DFT results

Calculations on a sheet of MgSiTe3 [R3m, rhombohedral] (2 layers) with LDA (remark: doubtful) yield a workfunction of 6.08 eV.
With GGA-PBE, we obtain for a (101) film of NiFe (about 8 Å thick) a workfunction of 4.86 eV.
Calculations on the Cu(311) surface [Fm-3m, cubic] (17.0 Å film) with GGA-PBE yield a workfunction of 4.26 eV. As measured, it has a work function of 4.42 eV ((311) face).
With GGA-PBEsol, we obtain for the WNbSi4(001) surface [I4_1/amd, tetragonal] (16.0 Å film) a workfunction of 4.31 eV.
With LDA, we obtain for the Pt3S2Se4(010) surface [C2/m, monoclinic] (22.2 Å film) a workfunction of 5.36 eV.
Calculations on Cl_S in a sheet of HfSnS2Se2 (8.33% Cl) with LDA yield a workfunction of 5.97 eV.
Calculations on the MoRuN2(11-20) surface [P6_3/mmc, hexagonal] (7.1 Å film) with GGA-PBEsol yield a workfunction of 4.65 eV.
With PBE+rVV10L, we obtain for a (110) film of TiN (about 8 Å thick, with Hf for the outermost Ti) a workfunction of 3.80 eV.
With PBE+D3(BJ), we obtain for a sheet of ZnSiCS [R3m] (2 layers) (remark: doubtful) a workfunction of 3.94 eV.
Calculations on the (11-20) surface of L11 CuNi [R-3m] (7.4 Å film) with r²SCAN yield a workfunction of 4.49 eV.
Calculations on the (11-20) surface of AlB2-type VB2 [P6/mmm] (7.5 Å film) with GGA-PBE yield a workfunction of 5.19 eV. As measured, VB2 (P6/mmm) has a work function of 3.95 eV (Richardson work function, thermionic emission).
With PBE+D3, we obtain for the bcc Au(111) surface (17.8 Å film) a workfunction of 4.93 eV. As measured, Au (Fm-3m) has a work function of 5.5 eV ((111) face, two-photon photoemission).
With GGA-PBEsol, we obtain for the MnFeO2(001) surface [I4_1/amd, tetragonal] (4.5 Å film) a workfunction of 3.63 eV.
With RPBE, we obtain for the (11-20) surface of Cu2AsBr [P3m1] (3.5 Å film) (remark: doubtful) a workfunction of 4.18 eV.
Calculations on the Li3N-type Na3N(11-20) surface (6.6 Å film) with RPBE+D3 (remark: doubtful) yield a workfunction of 2.78 eV.
With GGA-PBE, we obtain for the CoFe(010) surface [Cmmm, orthorhombic] (6.0 Å film) a workfunction of 3.90 eV.
With r2SCAN+SOC, we obtain for the ZnSnAsSb(11-20) surface [R3m, rhombohedral] (6.4 Å film) a workfunction of 5.01 eV.
With GGA-PBEsol, we obtain for the face-centered cubic Pt(111) surface (6.8 Å film) a workfunction of 5.93 eV. Experimentally, it has a work function of 5.7 eV ((111) face, experimental).
Calculations on the LaB12(001) surface [Fm-3m, cubic] (11.4 Å film) with r²SCAN yield a workfunction of 4.83 eV.
With r2SCAN+rVV10, we obtain for the rock-salt ZrN(001) surface [Fm-3m, cubic] (11.4 Å film) a workfunction of 2.27 eV. Experiment gives ZrN (Fm-3m) a work function of 3.9 eV.
Calculations on a sheet of HfSnTeSSe2 with GGA-PBEsol (remark: doubtful) yield a workfunction of 5.61 eV.
With GGA-PBE, we obtain for the (111) surface of L12 TaCo3 [Pm-3m] (6.2 Å film) a workfunction of 4.93 eV.
Calculations on a (001) film of AlCu (about 13 Å thick (on the ordered crystal's own axes), with Au for the outermost Cu) with LDA yield a workfunction of 4.97 eV.
Calculations on the (110) surface of L10 FePd [P4/mmm] (9.4 Å film) with RPBE yield a workfunction of 4.39 eV.
Calculations on a (110) film of NiPt (about 12 Å thick ({100} on the underlying cubic axes), with Si for the outermost Pt) with GGA-PBEsol yield a workfunction of 4.41 eV.
With GGA-PBEsol, we obtain for the PtPd3Ni2Si3(010) surface [Amm2, orthorhombic] (5.3 Å film) a workfunction of 4.75 eV.
With GGA-PBEsol, we obtain for the epsilon-FeSi-type NiSi(001) surface (4.5 Å film) a workfunction of 4.80 eV. In the lab, NiSi (Pnma) shows a work function of 4.82 eV.
With GGA-PBEsol, we obtain for a (111) film of NiSi2 (about 9 Å thick, with Cu for the outermost Si) a workfunction of 4.36 eV.
With GGA-PBEsol, we obtain for the CaCd3(111) surface [Pm-3m, cubic] (5.3 Å film) a workfunction of 3.62 eV.
With GGA-PBEsol, we obtain for the MoCoSi(100) surface [Pnma, orthorhombic] (12.1 Å film) a workfunction of 4.88 eV.
With GGA-PBEsol, we obtain for the ordered NbAs0.5P0.5(010) surface [Imm2, orthorhombic] (5.1 Å film) a workfunction of 4.46 eV.
With GGA-PBE, we obtain for the B20 AuBe(001) surface (7.0 Å film) a workfunction of 4.27 eV.